Calculated properties

Task: estimate the PET-OMat-S+D3(BJ) (machine-learned potential) result for cubic perovskite TiPbO3 (at p = 2.5 GPa).
Answer: average volume per atom 12.1 Å^3/atom
In the lab, TiPbO3 (P4mm) at ambient pressure shows a volume of 12.67 Å³/atom (158 K, diffraction).

Task: estimate the SevenNet-l3i5 (machine-learned potential) result for ordered Sc0.75Al0.25N (space group Pm, no. 6).
Answer: average volume per atom 12.8 Å^3/atom